Relaxed structures from a DFT study of interstitial Ru in BaTiO3 (R3m)

They can include metastable forms and reference structures, such as a clean host or a free molecule. Learned potentials proposed many of the starting structures, and made any amorphous part.

A periodic cell (Ba12O36RuTi12, charge +4, net moment 4 μB), relaxed in HSE06:
61
Lattice="-5.6797 6.5584 -4.6628 2.8399 8.198 4.6628 5.6797 6.5584 -4.6628" pbc="T T T"
O -2.841 9.746 -6.871
O 2.85 9.828 -6.907
O -1.42 12.254 -6.926
O 1.408 12.262 -6.936
O -0.003 14.634 -6.841
Ti 0.064 13.07 -5.941
O 4.238 13.972 -4.669
O -1.39 9.006 -4.573
O 1.407 9.033 -4.598
O 4.277 9.043 -4.572
O -0.004 11.406 -4.59
Ba -2.842 11.499 -4.621
Ba 2.851 11.501 -4.649
O 1.468 13.852 -4.562
O 2.793 16.313 -4.562
O -2.837 6.48 -4.525
O 2.847 6.487 -4.523
O -4.274 9.019 -4.55
O -1.495 13.871 -4.523
Ba -0.026 15.863 -4.321
Ti 0.004 9.829 -3.673
Ti 5.678 9.838 -3.695
Ti 2.834 14.8 -3.589
Ti -2.827 5.015 -3.527
Ti 2.831 5.143 -3.356
Ba 5.676 13.568 -2.668
Ba 2.82 18.006 -2.351
O -1.397 5.743 -2.286
O 1.422 5.731 -2.277
O 0.008 8.139 -2.274
Ba -2.857 8.235 -2.324
Ba 2.859 8.267 -2.306
Ba 0 13.092 -2.318
O 4.286 15.639 -2.279
O -1.465 10.671 -2.241
O 1.472 10.675 -2.242
O 4.354 10.685 -2.153
O 7.02 10.681 -2.153
O 2.891 13.049 -2.229
O -2.888 13.052 -2.211
O 1.411 15.529 -2.223
O -1.384 15.551 -2.175
Ti -0.064 6.632 -1.313
Ti 5.674 16.518 -1.278
Ti -2.645 11.566 -1.201
Ti 2.656 11.565 -1.205
Ti -0.002 16.442 -1.215
Ru 5.693 11.495 -1.06
O 1.453 7.434 0.024
Ba 0.005 9.888 -0.041
Ba 2.856 14.79 -0.048
O 0.008 4.867 0.101
O 2.886 9.779 0.109
O 4.352 12.244 0.056
O 7.025 12.235 0.06
O -1.422 12.283 0.056
O 1.43 12.292 0.053
Ti 2.816 8.222 1.055
Ba 2.86 11.465 2.308
O 1.387 9.087 2.412
Ba 2.827 8.226 4.63

A periodic cell (Ba12O36RuTi12, charge +3, net moment 3 μB), relaxed in HSE06:
61
Lattice="-5.6797 6.5584 -4.6628 2.8399 8.198 4.6628 5.6797 6.5584 -4.6628" pbc="T T T"
Ba 0.023 9.735 -6.92
O -2.758 9.788 -6.883
O 2.918 9.857 -6.903
O -1.318 12.262 -6.889
O 1.465 12.276 -6.918
O 0.04 14.666 -6.901
O 1.427 17.169 -6.85
Ti -0.005 13.105 -5.965
Ti -2.969 8.277 -5.853
O -2.752 6.52 -4.585
O -4.205 9.01 -4.589
O 0.015 11.379 -4.608
Ba 2.84 11.456 -4.607
O 1.463 13.914 -4.557
Ba -0.011 16.325 -4.621
O 3.051 6.523 -4.549
O -1.303 8.986 -4.532
O 4.366 9.049 -4.548
O 1.493 9.1 -4.503
O 4.243 13.934 -4.495
O 2.831 16.338 -4.541
O 1.477 18.797 -4.535
Ba 0.573 6.767 -4.231
Ti 2.822 14.715 -3.652
Ti 0.013 9.803 -3.596
Ti 5.662 9.848 -3.571
Ti -2.971 4.798 -3.371
Ba -0.439 12.872 -2.659
Ba 0.033 3.343 -2.331
Ba -2.783 8.16 -2.344
Ba 2.918 8.168 -2.277
Ba 5.656 13.101 -2.273
O -1.331 5.773 -2.15
O -1.51 10.623 -2.209
O 4.25 10.646 -2.214
O 1.483 10.7 -2.183
O 1.457 15.495 -2.176
O -1.337 15.608 -2.214
O 1.44 5.767 -2.071
O 0.044 8.185 -2.138
O 2.83 13.148 -2.143
O 4.42 15.63 -2.145
Ti -0.013 6.549 -1.168
Ti 2.85 11.286 -1.186
Ti -2.933 11.372 -1.244
Ti 5.798 16.346 -1.24
Ru 1.441 13.933 -1.043
Ba 2.811 4.89 -0.013
O 4.165 7.419 0.03
Ba -0.035 9.835 -0.004
Ba -2.79 14.715 -0.015
O 2.837 9.863 0.09
O 1.477 12.378 0.097
O 0.035 4.871 0.181
O 1.424 7.444 0.181
O -1.326 12.302 0.165
O 4.415 12.337 0.17
Ti 2.748 8.172 1.103
Ti 5.831 13.013 1.09
O 2.753 6.505 2.427
O 1.486 9.08 2.419

A periodic cell (Ba12O36RuTi12, charge +2, net moment 2 μB), relaxed in HSE06:
61
Lattice="-5.6797 6.5584 -4.6628 2.8399 8.198 4.6628 5.6797 6.5584 -4.6628" pbc="T T T"
O -2.845 9.797 -6.903
O -1.403 12.301 -6.893
O 1.394 12.311 -6.924
O -0.001 14.702 -6.908
O 1.43 17.231 -6.873
Ti 0.129 13.151 -5.936
Ru -1.382 10.617 -5.761
Ba 2.856 11.415 -4.718
Ba 0.042 16.379 -4.686
O -2.804 6.539 -4.624
O 2.88 6.491 -4.576
O -1.381 8.982 -4.578
O 1.4 9.005 -4.562
O 4.27 8.973 -4.562
O 0.03 11.429 -4.564
O 1.439 13.894 -4.616
O 4.219 13.904 -4.619
O 2.869 16.268 -4.612
O 1.419 18.842 -4.537
Ti 2.88 14.656 -3.658
Ti 5.645 9.771 -3.621
Ti 0.152 9.741 -3.493
Ba 3.229 17.794 -2.625
Ba -2.827 8.232 -2.397
Ba -0.01 13.052 -2.383
O -2.744 3.2 -2.259
O -1.403 5.761 -2.298
Ba 2.875 8.126 -2.317
O -0.009 8.182 -2.28
O 1.434 10.618 -2.273
O 2.85 13.04 -2.282
Ba 5.667 13.113 -2.342
O 4.372 15.519 -2.265
O 1.4 15.558 -2.272
O 1.343 5.768 -2.216
O 4.21 10.639 -2.233
O -1.474 10.668 -2.248
O -2.844 13.065 -2.198
O -1.364 15.583 -2.248
Ti -0.054 6.527 -1.324
Ti -2.816 11.444 -1.29
Ti 2.898 11.456 -1.294
Ti 0.041 16.239 -1.282
Ti 5.805 16.332 -1.279
Ba 2.904 14.739 -0.069
Ba 0.064 9.795 -0.044
Ba -2.793 14.692 -0.012
O 1.344 2.492 0.113
O -0.093 4.873 0.086
O 4.203 7.406 0.111
O 1.423 7.466 0.118
O 2.855 9.831 0.093
O -1.298 12.303 0.053
O 1.435 12.328 0.061
O 4.316 12.293 0.057
Ba 2.443 5.144 0.251
Ti 2.876 8.249 1.044
Ti 0.105 13.1 1
Ti 5.719 13.08 1.003
Ba 2.896 11.471 2.315
O 1.462 9.018 2.452

A periodic cell (Ba12O36RuTi12, charge +1, net moment 1 μB), relaxed in HSE06 with forces of up to 0.17 eV/Å left:
61
Lattice="-5.6797 6.5584 -4.6628 2.8399 8.198 4.6628 5.6797 6.5584 -4.6628" pbc="T T T"
O -2.81 9.817 -6.886
O 2.855 9.823 -6.928
O -1.423 12.292 -6.869
O 1.338 12.368 -6.853
Ti -0.059 13.023 -5.88
Ba 2.812 11.515 -4.688
O 2.922 6.514 -4.57
Ba -5.637 6.585 -4.643
O 1.36 9.059 -4.564
O 4.247 9.065 -4.61
Ba -2.854 11.449 -4.643
O -0.025 11.486 -4.571
O 4.198 13.987 -4.604
O -2.838 6.577 -4.536
O -1.423 9.07 -4.55
O 1.425 13.989 -4.516
O 2.824 16.38 -4.516
O 1.461 18.889 -4.521
Ti 0.045 9.799 -3.558
Ti 5.599 9.842 -3.627
Ti 2.855 14.754 -3.606
Ru -1.329 7.38 -3.332
Ba 2.858 8.154 -2.362
Ba 5.71 13.103 -2.372
O 1.448 10.696 -2.259
O 4.206 10.663 -2.263
O 2.872 13.047 -2.278
Ba 0.01 13.128 -2.342
O 4.369 15.601 -2.27
Ba 2.876 18.007 -2.32
O -1.42 5.662 -2.2
O 1.359 5.786 -2.221
O 5.576 8.211 -2.231
O 0.109 8.29 -2.18
O -1.488 10.71 -2.199
O 7.102 10.785 -2.18
O -2.833 13.143 -2.21
O -1.351 15.62 -2.223
O 1.422 15.599 -2.184
Ba -3.274 8.429 -2.08
Ti 2.84 11.405 -1.308
Ti -2.817 11.557 -1.256
Ti 0.04 16.385 -1.284
Ti 5.775 16.414 -1.311
Ti 0.025 6.538 -1.243
Ba 3.198 14.551 -0.272
Ba -0.027 9.843 -0.011
Ba 5.641 9.85 0.016
O 1.332 2.527 0.14
O -0.031 4.928 0.085
O 1.449 7.394 0.118
O 4.202 7.403 0.117
O 2.836 9.819 0.067
O 1.406 12.337 0.082
O 4.381 12.283 0.104
O -1.355 12.355 0.12
Ti 2.84 8.193 1.043
Ti 0.06 13.072 1.073
Ti 5.781 13.077 1.07
Ba 2.905 11.488 2.298
O 1.437 9.079 2.415

A periodic cell (Ba12O36RuTi12), relaxed in HSE06 with forces of up to 0.12 eV/Å left:
61
Lattice="-5.6797 6.5584 -4.6628 2.8399 8.198 4.6628 5.6797 6.5584 -4.6628" pbc="T T T"
O -1.293 12.3 -6.935
O 1.449 12.334 -6.884
O 0.019 14.701 -6.911
O 2.846 9.855 -6.842
O 1.396 17.059 -6.849
Ti 0.094 13.132 -5.954
Ba -2.447 11.234 -4.914
Ba 5.657 6.548 -4.656
O -2.827 6.51 -4.57
Ba -0.023 6.539 -4.625
O -4.266 9.01 -4.577
Ba 2.887 11.49 -4.618
O 1.404 13.96 -4.585
O 2.792 16.364 -4.555
O 2.828 6.514 -4.475
O -1.274 8.946 -4.533
O 1.478 9.016 -4.482
O 4.318 9.043 -4.533
O 0.119 11.384 -4.534
O 4.157 13.983 -4.493
Ti 0.102 9.77 -3.551
Ti 5.764 9.796 -3.574
Ti 2.752 14.792 -3.626
Ba -2.767 8.179 -2.352
Ba 2.885 8.149 -2.301
Ba 0.006 13.043 -2.346
O 0.037 17.908 -2.275
Ba 2.876 18.012 -2.347
O 1.43 5.722 -2.17
O -1.339 5.75 -2.194
O 0.04 8.129 -2.186
O 1.408 10.593 -2.164
O -1.457 10.653 -2.206
O 4.172 10.67 -2.168
O 2.695 13.018 -2.169
O -2.732 13.19 -2.172
O 1.382 15.534 -2.239
O -1.378 15.565 -2.233
O 4.246 15.718 -2.167
Ba 5.243 13.347 -2.045
Ti -2.858 11.46 -1.293
Ti -0.003 16.286 -1.286
Ti 0.062 6.504 -1.246
Ti 2.777 11.386 -1.217
Ti 5.702 16.468 -1.222
Ba -0.021 9.787 0.043
Ba 5.631 9.848 -0.007
O -0.008 4.894 0.136
O 1.414 7.382 0.143
O 4.224 7.381 0.095
O 2.815 9.777 0.143
O -1.385 12.301 0.137
O 7.047 12.31 0.09
O 1.364 12.273 0.16
O 4.264 12.305 0.188
Ti 2.875 8.121 1.099
Ti -0.008 13.081 1.068
Ti 5.704 13.079 1.087
Ru 1.502 5.679 1.375
Ba 2.858 11.449 2.346
O 1.35 9.064 2.493

A periodic cell (Ba12O36RuTi12, charge +6, net moment 2 μB), relaxed in DD-RSH-CAM with forces of up to 0.10 eV/Å left:
61
Lattice="-5.6797 6.5584 -4.6628 2.8399 8.198 4.6628 5.6797 6.5584 -4.6628" pbc="T T T"
Ba -0.187 9.903 -6.964
O 1.419 12.227 -6.934
O -1.351 12.299 -6.881
O 0.066 14.663 -6.906
O 1.506 17.151 -6.887
Ti 0.042 13.074 -5.995
Ti 2.865 8.158 -5.279
Ba -2.802 11.472 -4.711
Ba 2.849 11.459 -4.665
Ba 0.054 16.352 -4.67
O -2.931 6.538 -4.6
Ba 5.653 6.552 -4.636
O -4.246 9.015 -4.604
O -1.381 9.006 -4.635
O 4.278 9.008 -4.593
O 0.019 11.385 -4.597
O 1.512 13.917 -4.571
O -1.403 13.964 -4.564
Ba -0.166 6.46 -4.473
O 2.893 6.548 -4.465
O 1.462 9.023 -4.497
O 4.449 14.333 -4.184
O 3.301 16.201 -4.193
Ti -0.104 9.811 -3.706
Ti 5.871 9.912 -3.505
Ti 2.518 14.589 -3.279
Ru 4.937 16.032 -3.109
Ba -0.035 13.066 -2.38
O 5.299 17.673 -2.383
O 2.771 3.225 -2.292
Ba -0.095 3.293 -2.338
O 1.427 5.707 -2.256
O 0.041 8.14 -2.255
Ba -2.786 8.163 -2.294
O -1.427 10.673 -2.312
O 1.692 10.766 -2.32
O -2.835 13.083 -2.285
O 2.897 13.083 -2.261
O 1.288 15.504 -2.281
Ba 2.958 8.151 -2.229
O 4.383 10.661 -2.245
Ba 5.809 13.006 -2.25
O -1.334 5.817 -2.029
O 4.008 15.423 -1.767
Ti 0.16 6.54 -1.297
Ti 3.103 11.434 -1.291
Ti -2.742 11.587 -1.335
Ti -0.199 16.401 -1.239
Ba 0.43 10.035 -0.606
O 2.944 9.848 0.048
O -1.466 12.298 -0.04
O 1.528 7.439 0.064
O 4.307 12.326 0.058
O 7.049 12.277 0.088
O 0.083 4.868 0.181
O 1.272 12.373 0.238
Ti 2.946 8.174 0.977
Ti -0.173 13.172 0.965
Ti 5.657 12.976 1.114
O 0.921 9.015 2.335
O 4.167 9.047 2.444

A periodic cell (Ba12O36RuTi12, charge +6, net moment 4 μB), relaxed in DD-RSH-CAM with forces of up to 0.19 eV/Å left:
61
Lattice="-5.6797 6.5584 -4.6628 2.8399 8.198 4.6628 5.6797 6.5584 -4.6628" pbc="T T T"
Ba -0.175 9.916 -6.943
O 1.418 12.23 -6.931
O -1.351 12.296 -6.888
O 0.069 14.661 -6.902
O 1.512 17.153 -6.888
Ti 0.045 13.074 -5.996
Ti 2.862 8.172 -5.293
Ba -2.799 11.465 -4.721
Ba 2.853 11.451 -4.668
Ba 0.065 16.347 -4.665
O -2.935 6.529 -4.6
Ba 5.654 6.547 -4.636
O -4.244 9.01 -4.607
O -1.373 9.005 -4.632
O 4.282 9.003 -4.587
O 0.02 11.384 -4.598
O 1.519 13.906 -4.563
O -1.404 13.96 -4.563
O 1.377 18.831 -4.577
Ba -0.168 6.454 -4.468
O 2.89 6.552 -4.478
O 1.468 9.03 -4.491
O 4.41 14.436 -4.178
O 3.288 16.248 -4.202
Ti -0.096 9.809 -3.699
Ti 5.87 9.903 -3.509
Ti 2.522 14.555 -3.254
Ru 4.929 16.027 -3.118
Ba -0.043 13.062 -2.374
O 5.316 17.684 -2.373
O 2.778 3.224 -2.292
Ba -0.101 3.294 -2.343
O 1.432 5.706 -2.262
O 0.054 8.148 -2.263
Ba -2.782 8.155 -2.3
O -1.429 10.675 -2.313
O 1.691 10.761 -2.313
Ba 5.791 13.007 -2.264
O -2.844 13.093 -2.299
O 1.296 15.501 -2.28
Ba 2.964 8.146 -2.225
O 4.385 10.653 -2.242
O 2.891 13.071 -2.249
O -1.325 5.826 -2.013
O 3.985 15.45 -1.77
Ti -2.755 11.594 -1.354
Ti 0.175 6.55 -1.301
Ti 3.106 11.411 -1.275
Ti -0.196 16.397 -1.24
Ba 0.431 10.035 -0.598
O 2.944 9.839 0.049
O -1.475 12.291 -0.042
O 1.518 7.436 0.061
O 4.31 12.318 0.054
O 0.089 4.856 0.182
O 1.271 12.37 0.239
Ti 2.947 8.164 0.977
Ti -0.182 13.151 0.963
Ti 5.667 12.978 1.106
O 0.904 9.016 2.331
O 4.169 9.044 2.442

A periodic cell (Ba12O36RuTi12, charge +5, net moment 3 μB), relaxed in DD-RSH-CAM with forces of up to 0.10 eV/Å left:
61
Lattice="-5.6797 6.5584 -4.6628 2.8399 8.198 4.6628 5.6797 6.5584 -4.6628" pbc="T T T"
Ba -0.168 9.911 -6.94
O 1.411 12.236 -6.917
O -1.363 12.314 -6.881
O 0.057 14.672 -6.915
O 1.51 17.13 -6.877
Ti 0.037 13.088 -5.989
Ti 2.848 8.197 -5.399
O 4.26 8.995 -4.654
Ba -2.79 11.467 -4.707
Ba 2.873 11.466 -4.655
Ba 0.069 16.379 -4.658
O -2.924 6.52 -4.561
Ba 5.649 6.553 -4.649
O -4.239 8.998 -4.585
O -1.359 9.011 -4.609
O 0.021 11.402 -4.571
O 1.516 13.92 -4.594
O -1.37 13.966 -4.562
Ba -0.162 6.461 -4.467
O 2.874 6.557 -4.502
O 1.467 9.042 -4.503
O 3.173 16.353 -4.17
O 4.48 14.295 -4.13
Ti -0.07 9.815 -3.691
Ti 5.902 9.894 -3.496
Ti 2.542 14.593 -3.318
Ru 4.821 15.938 -3.212
Ba -0.03 13.068 -2.36
O 5.285 17.638 -2.405
O 2.766 3.201 -2.267
Ba -0.087 3.299 -2.341
Ba -2.758 8.157 -2.272
Ba 2.954 8.158 -2.271
O -1.419 10.662 -2.278
O 1.686 10.753 -2.307
Ba 5.812 13.009 -2.272
O -2.826 13.052 -2.275
O 2.861 13.075 -2.262
O 1.267 15.479 -2.283
O 1.422 5.715 -2.243
O 0.055 8.147 -2.241
O 4.376 10.661 -2.249
O -1.325 5.821 -2
O 3.937 15.448 -1.783
Ti 0.161 6.558 -1.258
Ti 3.109 11.452 -1.291
Ti -2.723 11.557 -1.304
Ti -0.176 16.396 -1.255
Ba 0.458 10.037 -0.572
O 1.576 7.42 0.043
O -1.456 12.32 -0.041
O 2.959 9.831 0.056
O 4.306 12.327 0.057
O 7.04 12.305 0.116
O 0.11 4.84 0.181
O 1.288 12.37 0.242
Ti 2.964 8.168 0.972
Ti -0.17 13.142 0.987
Ti 5.667 13.043 1.089
O 0.853 8.98 2.267
O 4.162 9.035 2.456

A periodic cell (Ba12O36RuTi12, charge +4, net moment 4 μB), relaxed in DD-RSH-CAM:
61
Lattice="-5.6797 6.5584 -4.6628 2.8399 8.198 4.6628 5.6797 6.5584 -4.6628" pbc="T T T"
O -2.841 9.744 -6.861
O 2.851 9.826 -6.91
O -1.418 12.25 -6.926
O 1.407 12.258 -6.938
O -0.002 14.617 -6.837
Ti 0.065 13.056 -5.95
Ba 2.851 11.503 -4.654
O 4.236 13.971 -4.666
O -1.384 9.009 -4.573
O 1.404 9.038 -4.603
O 4.28 9.051 -4.571
O -0.003 11.402 -4.593
Ba -2.841 11.501 -4.621
O 1.474 13.854 -4.562
O 2.797 16.305 -4.559
O -2.837 6.474 -4.522
O 2.848 6.485 -4.507
O -4.278 9.024 -4.545
O -1.505 13.877 -4.515
Ba -0.027 15.849 -4.321
Ti 0.005 9.828 -3.68
Ti 5.678 9.842 -3.7
Ti 2.835 14.795 -3.596
Ti -2.826 5.012 -3.531
Ti 2.831 5.146 -3.353
Ba 5.675 13.571 -2.671
Ba 2.818 17.999 -2.357
O -1.393 5.746 -2.289
O 1.421 5.735 -2.277
O 0.008 8.134 -2.276
Ba -2.857 8.234 -2.327
Ba 2.861 8.269 -2.307
Ba -0.001 13.093 -2.321
O 4.292 15.64 -2.276
O -1.471 10.677 -2.24
O 1.479 10.678 -2.241
O 2.885 13.047 -2.226
O -2.883 13.05 -2.206
O 1.407 15.535 -2.224
O -1.378 15.56 -2.171
O 4.359 10.695 -2.142
O 7.014 10.692 -2.142
Ti -0.062 6.629 -1.323
Ti 5.673 16.523 -1.282
Ti -2.642 11.57 -1.201
Ti 2.652 11.568 -1.206
Ti 0 16.443 -1.215
Ru 5.692 11.494 -1.054
Ba 2.855 14.793 -0.055
O 1.453 7.438 0.031
Ba 0.005 9.885 -0.047
O 0.008 4.862 0.099
O 2.88 9.774 0.114
O 4.361 12.245 0.054
O 7.014 12.236 0.057
O -1.42 12.282 0.052
O 1.43 12.292 0.05
Ti 2.812 8.221 1.054
Ba 2.862 11.462 2.304
O 1.38 9.089 2.418
Ba 2.829 8.23 4.625

A periodic cell (Ba12O36RuTi12, charge +3, net moment 3 μB), relaxed in DD-RSH-CAM with forces of up to 0.11 eV/Å left:
61
Lattice="-5.6797 6.5584 -4.6628 2.8399 8.198 4.6628 5.6797 6.5584 -4.6628" pbc="T T T"
O -2.75 9.787 -6.882
O -1.31 12.256 -6.889
O 1.467 12.273 -6.918
O 0.039 14.652 -6.9
O 1.42 17.165 -6.855
Ti 0.01 13.094 -5.975
Ti -2.966 8.283 -5.857
O -2.748 6.514 -4.588
O -4.205 9.014 -4.595
O 0.014 11.378 -4.601
Ba 2.843 11.451 -4.605
O 1.458 13.91 -4.564
Ba -0.021 16.323 -4.626
O 3.063 6.512 -4.543
O -1.299 8.992 -4.53
O 4.371 9.048 -4.547
O 1.485 9.101 -4.494
O 4.23 13.935 -4.49
O 2.818 16.325 -4.543
O 1.485 18.788 -4.54
Ba 0.591 6.765 -4.228
Ti 2.806 14.71 -3.662
Ti 0.014 9.803 -3.598
Ti 5.67 9.848 -3.576
Ti -2.964 4.799 -3.369
Ba -0.45 12.876 -2.659
Ba -2.779 8.161 -2.353
Ba 0.042 3.356 -2.338
Ba 2.925 8.161 -2.279
Ba 5.647 13.105 -2.274
Ba 2.869 17.921 -2.257
O -2.753 3.3 -2.238
O -1.52 10.63 -2.204
O 4.239 10.644 -2.212
O 1.481 10.695 -2.18
O 1.453 15.485 -2.174
O -1.333 15.622 -2.211
O -1.331 5.778 -2.14
O 1.424 5.781 -2.057
O 0.036 8.182 -2.14
O 2.816 13.143 -2.14
O 4.443 15.64 -2.129
Ti -2.947 11.372 -1.252
Ti -0.018 6.558 -1.164
Ti 2.842 11.281 -1.195
Ti 5.818 16.359 -1.246
Ru 1.441 13.932 -1.04
Ba 2.808 4.896 -0.02
O 4.149 7.425 0.039
Ba -0.049 9.838 -0.008
Ba -2.783 14.713 -0.022
O 2.829 9.864 0.084
O 1.475 12.385 0.095
O 0.03 4.864 0.186
O 1.416 7.454 0.185
O -1.317 12.304 0.183
O 4.435 12.342 0.181
Ti 2.739 8.187 1.094
Ti 5.855 13.01 1.085
O 2.747 6.492 2.43
O 1.493 9.081 2.417

A periodic cell (Ba12O36RuTi12, charge +2, net moment 2 μB), relaxed in DD-RSH-CAM:
61
Lattice="-5.6797 6.5584 -4.6628 2.8399 8.198 4.6628 5.6797 6.5584 -4.6628" pbc="T T T"
O -2.833 9.791 -6.895
O -1.395 12.296 -6.882
O 1.391 12.322 -6.922
O -0.001 14.699 -6.903
O 1.438 17.235 -6.871
Ti 0.131 13.153 -5.94
Ru -1.385 10.619 -5.755
Ba 2.852 11.412 -4.726
Ba 0.036 16.383 -4.688
O -2.803 6.538 -4.632
O 2.888 6.48 -4.575
O -1.37 8.987 -4.581
O 4.269 8.972 -4.562
O 0.029 11.412 -4.561
O 1.439 13.894 -4.622
O 4.212 13.902 -4.622
O 2.865 16.257 -4.602
O 1.399 9.005 -4.547
O 1.421 18.838 -4.536
Ti 2.869 14.649 -3.667
Ti 5.637 9.769 -3.623
Ti 0.155 9.736 -3.491
Ba 3.238 17.791 -2.62
Ba -2.83 8.242 -2.41
Ba -0.018 13.047 -2.394
O -2.741 3.188 -2.251
O -1.407 5.765 -2.306
Ba 2.875 8.116 -2.315
O -0.015 8.182 -2.279
O 1.433 10.617 -2.272
O 2.851 13.032 -2.289
Ba 5.664 13.112 -2.349
O 4.39 15.526 -2.256
O 1.396 15.552 -2.273
O 1.328 5.776 -2.207
O 4.203 10.639 -2.235
O -1.478 10.669 -2.236
O -2.843 13.055 -2.194
O -1.36 15.585 -2.246
Ti -0.069 6.534 -1.331
Ti -2.82 11.448 -1.292
Ti 2.892 11.451 -1.302
Ti 0.045 16.232 -1.29
Ti 5.818 16.33 -1.278
Ba 2.912 14.737 -0.08
Ba 0.057 9.799 -0.043
Ba -2.794 14.694 -0.01
O 1.332 2.497 0.12
O -0.098 4.865 0.088
O 4.197 7.417 0.116
O 1.429 7.477 0.127
O 2.852 9.835 0.092
O -1.291 12.311 0.063
O 1.435 12.333 0.058
O 4.326 12.296 0.055
Ba 2.435 5.152 0.25
Ti 2.875 8.26 1.042
Ti 0.112 13.11 0.992
Ti 5.726 13.075 0.997
Ba 2.905 11.478 2.314
O 1.471 9.02 2.452

A periodic cell (Ba12O36RuTi12, charge +1, net moment 1 μB), relaxed in DD-RSH-CAM with forces of up to 0.14 eV/Å left:
61
Lattice="-5.6797 6.5584 -4.6628 2.8399 8.198 4.6628 5.6797 6.5584 -4.6628" pbc="T T T"
O -2.786 9.797 -6.872
O 2.863 9.811 -6.938
O -1.439 12.278 -6.863
O 1.315 12.372 -6.839
Ti -0.079 13.073 -5.914
Ba -5.615 6.61 -4.654
Ba 2.788 11.532 -4.701
O -2.836 6.552 -4.551
O 1.353 9.061 -4.567
O 4.234 9.068 -4.614
O 4.199 13.975 -4.6
O 2.942 6.485 -4.549
O -1.427 9.05 -4.536
O -0.035 11.441 -4.537
O 1.436 13.993 -4.506
O 2.83 16.359 -4.504
O 1.486 18.888 -4.52
Ti 5.566 9.897 -3.652
Ti 0.045 9.832 -3.585
Ti 2.85 14.762 -3.607
Ru -1.351 7.35 -3.329
Ba 2.828 8.164 -2.369
Ba 5.711 13.117 -2.374
O 4.21 10.647 -2.262
O 1.447 10.684 -2.259
O 2.881 13.017 -2.259
Ba 0.015 13.133 -2.348
O 4.391 15.603 -2.263
Ba 2.897 18.023 -2.328
O -1.435 5.634 -2.206
O 1.332 5.792 -2.203
O 5.56 8.15 -2.183
O 0.08 8.269 -2.181
O -1.501 10.725 -2.193
O 7.1 10.801 -2.166
O -2.833 13.155 -2.21
O -1.321 15.627 -2.218
O 1.448 15.591 -2.187
Ba -3.268 8.46 -2.092
Ti -0.007 6.556 -1.262
Ti 2.832 11.397 -1.313
Ti -2.819 11.582 -1.258
Ti 0.075 16.376 -1.291
Ti 5.79 16.437 -1.328
Ba 3.225 14.557 -0.27
Ba 2.815 4.896 0.015
Ba -0.027 9.846 -0.028
Ba 5.636 9.859 0.017
O -0.054 4.924 0.093
O 1.442 7.403 0.117
O 4.194 7.39 0.128
O 2.844 9.811 0.068
O 1.414 12.332 0.075
O 4.406 12.285 0.114
O -1.351 12.355 0.112
O 1.3 2.545 0.174
Ti 2.821 8.188 1.034
Ti 0.083 13.073 1.055
Ti 5.815 13.078 1.069
Ba 2.929 11.488 2.282
O 1.451 9.085 2.415

A periodic cell (Ba12O36RuTi12), relaxed in DD-RSH-CAM with forces of up to 0.25 eV/Å left:
61
Lattice="-5.6797 6.5584 -4.6628 2.8399 8.198 4.6628 5.6797 6.5584 -4.6628" pbc="T T T"
O -1.282 12.304 -6.93
O 1.451 12.341 -6.885
O 0.026 14.7 -6.918
O 1.396 17.051 -6.85
O 2.845 9.863 -6.841
Ti 0.1 13.141 -5.966
Ti 2.863 8.287 -5.889
Ba -2.438 11.233 -4.913
O -2.825 6.509 -4.575
Ba -0.025 6.536 -4.627
O -4.266 9.008 -4.574
Ba 2.899 11.495 -4.621
O 1.398 13.96 -4.589
O 2.779 16.363 -4.554
O 2.83 6.502 -4.472
O -1.259 8.952 -4.524
O 1.487 9.016 -4.481
O 4.327 9.047 -4.529
O 0.123 11.371 -4.527
O 4.14 13.99 -4.477
Ti 0.121 9.767 -3.554
Ti 5.774 9.799 -3.585
Ti 2.736 14.799 -3.632
Ba -2.748 8.177 -2.353
Ba 2.875 18.015 -2.354
Ba 2.896 8.148 -2.309
Ba -0.003 13.035 -2.345
O 0.038 17.898 -2.269
O 1.437 5.722 -2.17
O -1.325 5.759 -2.192
O 0.054 8.122 -2.183
O 1.403 10.586 -2.16
O -1.474 10.659 -2.198
O 4.155 10.674 -2.156
O 2.686 13.002 -2.158
O -2.733 13.186 -2.169
O 1.379 15.529 -2.24
O -1.374 15.563 -2.233
O 4.252 15.731 -2.154
Ba 5.224 13.357 -2.039
Ti 0.078 6.5 -1.253
Ti -2.87 11.46 -1.306
Ti -0.005 16.283 -1.295
Ti 2.763 11.381 -1.214
Ba -0.032 9.785 0.044
Ba 5.623 9.852 -0.015
Ba 8.491 14.744 -0.003
O -0.003 4.887 0.129
O 1.42 7.383 0.142
O 4.215 7.387 0.101
O 2.81 9.762 0.15
O -1.383 12.31 0.142
O 7.044 12.307 0.087
O 1.358 12.273 0.161
O 4.275 12.306 0.192
Ti 2.873 8.115 1.098
Ti -0.012 13.084 1.063
Ti 5.702 13.082 1.079
Ru 1.505 5.672 1.377
Ba 2.852 11.451 2.34
O 1.34 9.071 2.5
